DFT results

compound  symmetry  system  functional  remark  result  observed
HfPtSi  F-43m  -1% uniaxial strain along [001]  MGGAC  -  calculated E$_g$ 1.26 eV  -
VMo$_2$  Cmcm, no. 63  -  GGA-PBEsol  -  electron-phonon resistivity at 300 K 5.1 μΩ cm  -
NaCaScF$_6$  P3, no. 143  -  vdW-DF-cx  doubtful  effective mass of electrons 5.26 m₀  -
BaMn$_2$Sb$_2$  I4/mmm, no. 139  +1% uniaxial strain along [100]  GGA-PBEsol  not the ground state  frequency of the lowest Γ-point optical mode (negative values denote imaginary frequencies) 32.42 cm⁻¹  -
cubic antiperovskite Ba$_3$SnN  -  -  optB88-vdW  -  V/N 34.4 Å^3/atom  -
BaScCuSe$_3$  Cmcm, no. 63  -  r²SCAN  -  frequency of the lowest Γ-point optical mode (negative values denote imaginary frequencies) 54.94 cm⁻¹; mean phonon thermal conductivity κ$_{ph}$ at a temperature of 300 K 2.341 W/(m·K); direction-averaged lattice contribution to the thermal conductivity at 300 K with every element isotopically pure 2.363 W/(m·K)  -
Mn$_3$PtC  P-4m2, no. 115  on the lattice of Mn3PtN  GGA-PBEsol  -  mean nearest-neighbour distance 2.060 angstrom; average distance from the C site to its 6 nearest neighbors 1.919 angstrom  -
TiRuRhAl  F-43m, no. 216  -  r²SCAN  -  lattice parameter a 6.051 angstrom; ρ 8.357 g/cm³; mean nearest-neighbour distance 2.620 angstrom  -
In$_6$P$_2$AsSb$_3$  P3m1, no. 156  -  SevenNet-l3i5 (machine-learned potential)  -  compression modulus 41 GPa  -
Na2SrPbBr6  R3  -  GGA-PBEsol  -  V/N 32.9 Å^3/atom  -
stannite Cu$_2$ZnSiTe$_4$  -  -  HSE  -  V/N 26.9 Å^3/atom  -
Ti$_3$VC$_2$As$_2$  P3m1, no. 156  -  PET-OMAD-S (machine-learned potential)  -  formation energy from the elements -0.92 eV per atom  -
ordered Si$_{1.5}$Ge$_{0.5}$C  Imm2, no. 44  -  GGA-PBEsol  -  formation energy from the elements 0.09 eV per atom  -
BiSc$_3$Se$_6$  Pm, no. 6  -  LDA  -  effective mass of electrons 0.75 m₀  -
XeF$_2$  I4/mmm, no. 139  at 2 GPa  r²SCAN+D3(BJ)  -  frequency of the lowest Γ-point optical mode (negative values denote imaginary frequencies) 146.5 cm⁻¹  -
BiRhI$_6$  C2, no. 5  -2.25% uniaxial strain along [100], other dimensions held  HSE06+D3(BJ)  -  calculated smallest direct gap 1.959 eV; strain energy E$_s$ 1.935 meV per atom; applied uniaxial stress (σ > 0 for tension) -0.788 GPa  -
CsRbHfCl$_4$Br$_2$  I-4m2, no. 119  -  HSE  -  calculated E$_g$ 4.98 eV  -
NbRuNiAl  I-4m2, no. 119  at 8 GPa  GGA-PBEsol  without LO-TO splitting  highest phonon wavenumber at q = 0 (without LO–TO splitting) 361 cm⁻¹  -
Ca$_6$Sn$_2$NF  Fm-3m, no. 225  -  GGA-PBEsol  -  V/N 22.8 Å^3/atom  -
PtS  P4$_2$/m, no. 84  -0.75% biaxial strain in the (001) plane  GGA-PBEsol  -  strain energy E$_s$ 1.496 meV per atom; ⟨σ$_∥$⟩ (tension positive) -1.914 GPa  -
HfP2O6F2  P-3m1  -  TASK  doubtful  effective mass of electrons 1.06 m₀  -
Hg$_3$As$_2$I$_2$  C2/m, no. 12  -  rVV10  -  calculated E$_g$ 0.00 eV  -
CoTe$_2$  P-3m1, no. 164  -  HSEsol+SOC  -  calculated E$_g$ 0.00 eV  CoTe2 (Pnnm): band gap 0 eV (a metal, no gap)
MnFe$_2$Si$_3$  Cmmm, no. 65  -  MS1  -  total magnetic moment per atom 0.81 μB per atom  -
La$_2$GaSn$_2$Ge  P-6m2, no. 187  -  HSE  -  calculated E$_g$ 0.00 eV  -
CaO$_2$  Pna2$_1$, no. 33  -1% biaxial strain in the (001) plane  r²SCAN  without LO-TO splitting  highest phonon wavenumber at q = 0 (without LO–TO splitting) 890 cm⁻¹  -
ordered CuIn$_{0.5}$Ga$_{0.5}$S$_2$  I-4, no. 82  -  r²SCAN  -  frequency of the lowest Γ-point optical mode (negative values denote imaginary frequencies) 75.94 cm⁻¹  -
ordered CdAs$_{0.75}$P$_{1.25}$  P2, no. 3  -  GGA-PBEsol  doubtful  average high-frequency dielectric constant 13.19; directionally averaged long-wavelength refractive index 3.632  -
Nb$_2$VMn  Fm-3m, no. 225  -  HSEsol  doubtful: a missing or small moment may come from starting with too little spin, or none  frequency of the lowest Γ-point optical mode (negative values denote imaginary frequencies) 233.1 cm⁻¹  -
BaGeSb  P-6m2, no. 187  -  PET-MAD-S 1.6 (machine-learned potential)  without LO-TO splitting  highest phonon wavenumber at q = 0 (without LO–TO splitting) 146 cm⁻¹  -
HgCd4SeTe4  R3m  -0.75% biaxial strain in the (0001) plane  LDA  -  strain energy E$_s$ 0.920 meV per atom; ⟨σ$_∥$⟩ (tension positive) -0.610 GPa  -
chalcopyrite ZnGeAs$_2$  -  +3.6% biaxial strain in the (110) plane  GGA-PBEsol  -  frequency of the lowest Γ-point optical mode (negative values denote imaginary frequencies) 70.73 cm⁻¹  -